A15 AlMo3 by PBEsol → average volume per atom 15 Å³ per atom
Ta2Nb3N5 (space group R-3m), at 20 GPa by r2SCAN → average volume per atom 10 Å³ per atom
Ag3AsSe3 (space group R3c), biaxially strained by -2% in the (0001) plane by PBE → average volume per atom 25 Å³ per atom; vs lab value: unstrained Ag3AsSe3 (R3c): volume = 23.06 Å³/atom (diffraction)
K2CaC2O6 (space group R-3m), +4.5% uniaxial strain along [1-100] by PBEsol → average volume per atom 14 Å³ per atom; vs lab value: unstrained K2CaC2O6 (R-3m): volume = 13.76 Å³/atom (diffraction)
SnZrHfS6 (space group P3m1) by PBE → average volume per atom 22 Å³ per atom
HfGeO4 (space group P4/mmm) by PBE → average volume per atom 10 Å³ per atom; vs lab value: HfGeO4 (I41/a): volume = 10.34 Å³/atom (diffraction)
Hf3CN2 (space group P-3m1) by PBEsol → average volume per atom 12 Å³ per atom
Sn3Hf3N8 (space group R-3m) by PBE → average volume per atom 14 Å³ per atom
PtPb4 (space group P4/nbm), at 6 GPa by EAM (force field) → average volume per atom 26 Å³ per atom; vs lab value: PtPb4 (P4/nbm) at ambient pressure: volume = 26.55 Å³/atom (diffraction)
high quartz (SiO2), pressurized to 6 GPa by Vashishta (force field) → average volume per atom 12 Å³ per atom; vs lab value: SiO2 (P6222) at ambient pressure: volume = 13.23 Å³/atom (diffraction)
SnSi11 (space group Cm), biaxially strained by -1.5% in the (001) plane by SevenNet-l3i5 (machine-learned potential) → average volume per atom 21 Å³ per atom
AlB3P4 (space group Pmm2) by PBE+D3(BJ) → average volume per atom 17 Å³ per atom
NiCoSi (space group P3m1) by PBE → average volume per atom 11 Å³ per atom
Ta2Si (space group I4/mcm) by PBEsol → average volume per atom 16 Å³ per atom
ZrTa2C3 (space group P-3m1), +2.4% uniaxial strain along [0001] by r2SCAN+SOC → average volume per atom 12 Å³ per atom
B1 AlN by PBEsol+D3(BJ) → average volume per atom 8 Å³ per atom; vs lab value: AlN (P63mc): volume = 10.43 Å³/atom (diffraction)
Mn4EuP12 (space group Im-3) by PBE+U → average volume per atom 15 Å³ per atom
AlIn (space group P-6m2) by PET-MAD-S 1.6 (machine-learned potential) → average volume per atom 21 Å³ per atom
Cu8Cs3Se6 (space group C2/m), biaxially strained by +0.5% in the (001) plane by PET-OMat-S (machine-learned potential) → average volume per atom 23 Å³ per atom; vs lab value: unstrained Cu8Cs3Se6 (C2/m): volume = 22.98 Å³/atom (diffraction)
AlGaSc2O6 (space group Cm) by MACE-MPA-0 (machine-learned potential) → average volume per atom 11 Å³ per atom
Ti6Co3Al7 (space group Pmm2) by PET-OMat-S (machine-learned potential) → average volume per atom 15 Å³ per atom
Cd4S3Se (space group P3m1), pressurized to 2 GPa by LDA → average volume per atom 24 Å³ per atom
Ru4GeSi3 (space group R3), biaxially strained by +1.5% in the (0001) plane by PBEsol → average volume per atom 13 Å³ per atom
InAlSc8N10 (space group P2/m) by PET-MAD-S 1.6 (machine-learned potential) → average volume per atom 11 Å³ per atom